Simulation summary

PdMn7 (Fm-3m) / HISS / density of states within about 0.2 eV of the Fermi level: 0.401 states/eV per atom / spin polarisation near the Fermi level: -58.91 % / largest spin moment on one atom: 3.798 μB
CdZnPt8Co2 (I4/mmm), P = 10 GPa / DFT-PBEsol (remark: without LO-TO splitting) / top optical phonon: 272 cm⁻¹
Si3C (Imm2), (001) in-plane biaxial strain of -4.5%, no out-of-plane cell relaxation / Tersoff (force field) (remark: without LO-TO splitting) / top optical phonon: 1508 cm⁻¹
ZnNaRbS2 (C2/c) / hybrid DFT (HSE06) / mean electron mass: 0.28 electron masses
NbIr3 (Pm-3m), +3% uniaxial strain along [110] / r²SCAN+D3(BJ)-ATM / calculated band gap: 0.0 eV
Pb4PdPt (P4/mmm) / DFT (r2SCAN) / density of states within about 0.2 eV of the Fermi level: 0.495 states/eV per atom
AlGa2InAs4 (Pmm2) / SOGGA (remark: without LO-TO splitting) / top optical phonon: 367 cm⁻¹
BaNb2O6 (C2/m) / DFT (r2SCAN) / static permittivity: 16 [expt.: BaNb2O6 (hexagonal): static permittivity = 42 (ceramic, microwave frequency)]
In3AlAs2Sb2 (Cmm2), -0.5% uniaxial strain along [010] / DFT (r2SCAN) / energy relative to the unstrained cell: 0.179 meV/atom / uniaxial stress, positive in tension: -0.380 GPa
PdAu2AgIn (P3m1), on the lattice of CoAu2AgIn / DFT (r2SCAN) / lowest optical phonon at the zone centre (negative if imaginary): 68.72 cm⁻¹
Ga2Al3CoSc3 (P-62m) / DFT (r2SCAN) / density: 4.503 g/cm³ / mean distance to the nearest neighbour: 2.604 Å / lattice constant a: 6.607 Å / lattice constant c: 4.040 Å / mean distance from the Ga site to its 9 nearest neighbours: 2.763 Å
AlGaMgSeS2Te (P1) / r²SCAN+SOC / volume: 26 Å³ per atom
CdK2Br2Cl2 (C2/m) / LAK (remark: doubtful: it includes the strain energy of another functional's geometry) / energy of formation: -1.9 eV per atom
SrMoF6 (C2/m) / OFR2 / density of states within about 0.2 eV of the Fermi level: 0.732 states/eV per atom / spin polarisation near the Fermi level: 100 % / largest spin moment on one atom: 1.689 μB
SnZrYC (P-6m2) / DFT (r2SCAN) / volume: 20 Å³ per atom
PtCs2Cl2Br2 (Pmm2) / HISS / elastic Debye temperature: 115.2 K
CoVSi (F-43m), under biaxial strain of +1.6% in the (001) plane / DFT (r2SCAN) / calculated band gap: 0.7 eV
RhMgTlI6 (P312) / hybrid DFT (HSE06) / calculated band gap: 2.1 eV
Sc2SiSe (P4/mmm) / DFT (LDA) / density of states within about 0.2 eV of the Fermi level: 0.253 states/eV per atom / mean Fermi velocity: 4.927 10⁵ m/s
Sn4Zn3MgAs8 (P1) / vdW-DF3-opt2 (remark: doubtful: it includes the strain energy of another functional's geometry) / energy of formation: -0.2 eV per atom
Al2InScN4 (P-4m2) / DFT (LDA) / volume: 12 Å³ per atom
HfGeO4 (I41/amd) / MACE-MPA-0+D3(BJ) (machine-learned potential) / volume: 12 Å³ per atom [expt.: HfGeO4 (I41/a): volume = 10.34 Å³/atom (diffraction)]
MoW4Ta2 (R-3m), uniaxial [0001] strain of +1.6%, laterally clamped / DFT-PBEsol / lowest optical phonon at the zone centre (negative if imaginary): 128.9 cm⁻¹
TiZrSi (P4/nmm) / HISS / calculated band gap: 0.0 eV
CdCu2SiS2TeSe (P1) / HLE17 / hole mass (harmonic mean over directions): 0.950 m_e
Ga6AuLa (P4/mmm), P = 15 GPa / DFT-PBEsol / volume: 17 Å³ per atom
Ba3SrAu2O4I2 (Cm) / DFT (r2SCAN) / volume: 28 Å³ per atom
HfCdO3 (R-3) / r²SCAN+rVV10 / volume: 13 Å³ per atom
Ru3Ta (P63/mmc) / hybrid DFT (HSE06) / lowest optical phonon at the zone centre (negative if imaginary): 68.24 cm⁻¹
Cu4SnIn (F-43m) / hybrid DFT (HSE06) / volume: 15 Å³ per atom
Pd2TiMg (Fm-3m) / DFT-PBEsol (remark: without LO-TO splitting) / top optical phonon: 295 cm⁻¹
Pt4Cu (I4/m), under biaxial strain of -0.8% in the (001) plane / r²SCAN+SOC / volume: 15 Å³ per atom